1. MgAuSn (space group Pnma): GGA-PBE crystal density 8.48 g/cm³, decomposition energy (negative if stable) 121 meV per atom, atomisation energy per atom 2.90 eV/atom, density of states at the Fermi level 0.33 per eV per atom
2. BiBr (space group C2/m): r2SCAN+rVV10 wavenumber of the softest optical phonon 30 cm⁻¹, maximum vibrational wavenumber 157 cm⁻¹
3. Li$_{2}$GeO$_{3}$ (space group Cc): r²SCAN calculated E$_{g}$^dir 4.10 eV [measured: Li2GeO3 (Cmc21): optical gap 6.0 eV]
4. TiNb$_{2}$O$_{7}$ (space group C2/m): r²SCAN E$_{form}$ -3.00 eV/atom
5. CaNiF$_{6}$ (space group R$\bar{3}$): r2SCAN+U, harmonic softest zone-centre optic mode frequency (r²SCAN+U, negative when imaginary) 59 cm⁻¹, r2SCAN+U maximum zone-center phonon frequency without the nonanalytic correction 645 cm⁻¹, lowest vibrational frequency among modes that double the unit cell (r2SCAN with Hubbard U, negative for an unstable mode) 51 cm⁻¹, lowest phonon frequency ω$_{min}$ in r2SCAN+U (negative if imaginary, otherwise set to 0) 0 cm⁻¹, highest r2SCAN+U phonon frequency 709 cm⁻¹, mean phonon wavenumber at the r²SCAN+U level 321 cm⁻¹
6. RbSbB$_{6}$O$_{12}$ (space group R$\bar{3}$): HSE calculated E$_{g}$^dir 6.77 eV
7. Ho(NO$_{3}$)$_{3}$ (space group P2$_{1}$/c): r2SCAN+D4 cell volume per atom 12.2 Å³/atom
8. LaCuBi$_{2}$ (space group P4/nmm): r2SCAN+rVV10 crystal density 9.77 g/cm³, decomposition energy (negative if stable) 5 meV per atom, atomisation energy per atom 4.02 eV/atom, density of states at the Fermi level 0.31 per eV per atom
9. MgZnSi2O6 (space group C2/c): an optimally tuned hybrid (PBE-based, with a spin-orbit correction) calculated smallest vertical gap minus fundamental gap at the optimally tuned hybrid level 0.28 eV
10. AuI (space group I41/amd): r2SCAN+rVV10 calculated E$_{gap}$ 1.80 eV
11. Tb$_{4}$N$_{2}$Se$_{3}$ (space group C2/m), temperature: 300: r²SCAN max. principal κ$_{L}$ (300 K, BTE, r2SCAN) 6.91 W/m·K, κ$_{L}$ (avg., isotopically pure, 300 K, r2SCAN-BTE) 4.95 W/m·K, Γ$_{4ph}$/Γ$_{total}$ of heat-carrying phonons at 300 K (r2SCAN, BTE) 12 %, MFP below which phonons contribute 50% of κ$_{lat}$ at 300 K (r²SCAN, BTE) 34.7 nm
12. MgCr$_{2}$O$_{7}$ (space group R$\bar{3}$): r2SCAN+rVV10 crystal density 2.53 g/cm³, decomposition energy (negative if stable) 19 meV per atom, atomisation energy per atom 4.97 eV/atom
13. RbNaF$_{2}$ (space group P4/nmm): r2SCAN+rVV10 magnetic moment per atom 0.00 μB/atom
14. Yb$_{4}$Rh$_{7}$P$_{6}$ (space group Im$\bar{3}$m): r²SCAN crystal density 9.92 g/cm³, decomposition energy (negative if stable) 77 meV per atom, atomisation energy per atom 5.03 eV/atom, density of states at the Fermi level 1.29 per eV per atom
15. SrZnO$_{2}$ (space group Pnma): r²SCAN calculated Kane energy at the minimum direct band gap 1.69 eV
16. Y$_{4}$PtGa$_{12}$ (space group Im$\bar{3}$m): r²SCAN E$_{form}$ -0.67 eV/atom
17. Cs$_{2}$Ta$_{3}$ReO$_{12}$ (space group R3m): HSE calculated E$_{g}$^dir 3.49 eV, crystal density 6.93 g/cm³
18. CsCl-type LaCd (space group Pm$\bar{3}$m): r²SCAN maximum local magnetic moment 0.20 μ_B, μ_0M_s 0.08 T, absolute DOS spin polarization at E$_{F}$ 33 %, E(lowest non-FM order) − E(FM) 15 meV per magnetic atom
19. ZrSnO4 (space group Pnc2): r²SCAN cell volume per atom 12.2 Å³/atom
20. MgRhBi (space group F-43m): r²SCAN magnetic moment per atom 0.00 μB/atom
21. Na5PrW4O16 (space group P2/m): r²SCAN E$_{form}$ -2.45 eV/atom
22. Ca(OH)2 (space group R-3m): r2SCAN+rVV10 cell volume per atom 11.2 Å³/atom [measured: Ca(OH)2 (P-3m1): volume 10.96 Å³/atom (diffraction)]
23. B2S3 (space group P21/c): r2SCAN+rVV10 magnetic moment per atom 0.00 μB/atom
24. S$_{4}$O$_{11}$ (space group P1): r2SCAN+rVV10 magnetic moment per atom 0.00 μB/atom